At the PBE level, PdCu7 (space group Im-3m) shows a mean atomic volume of 12.5 Å^3/atom.
At the r2SCAN level, Al2Te4Zn (space group Pc, No. 7) shows a mean atomic volume of 31.2 Å^3/atom.
According to r2SCAN, HfN2Ti (space group Pmmn, No. 59) has a mean atomic volume of 10.6 Å^3/atom.
According to PBE, Ac2In3La7N3 (space group Cmmm, No. 65) has a mean atomic volume of 28.0 Å^3/atom.
According to r2SCAN, Pr2Co2Si2Cl (space group P-4m2) has a mean atomic volume of 20.7 Å^3/atom.
At the PBE level, N4NaTa2Y (space group P2/m, No. 10) shows a mean atomic volume of 11.9 Å^3/atom.
At the r2SCAN level, Be2F5Tl (space group P321, No. 150) shows a mean atomic volume of 14.3 Å^3/atom. When Be2F5Tl (P2/c) is measured, the volume is 14.79 Å³/atom (diffraction).
According to r2SCAN, PrAlO3 (space group R-3c) has a mean atomic volume of 10.7 Å^3/atom. In experiments on it, the volume is 10.78 Å³/atom (diffraction).
At the r2SCAN level, F3MgTl (space group Pm-3m, No. 221) shows a mean atomic volume of 13.6 Å^3/atom.
At the PBE level, Nd2NiPbSb (space group Pmm2) shows a mean atomic volume of 27.7 Å^3/atom.
According to r2SCAN, GaH2Rb (space group Pnma, No. 62) has a mean atomic volume of 19.9 Å^3/atom. In experiments on it, the volume is 19.94 Å³/atom (298 K, diffraction).
According to r2SCAN, CaO4Sc2 (space group Fd-3m, No. 227) has a mean atomic volume of 13.3 Å^3/atom. Measurements on CaO4Sc2 (Pnma) find a volume of 12.20 Å³/atom (diffraction).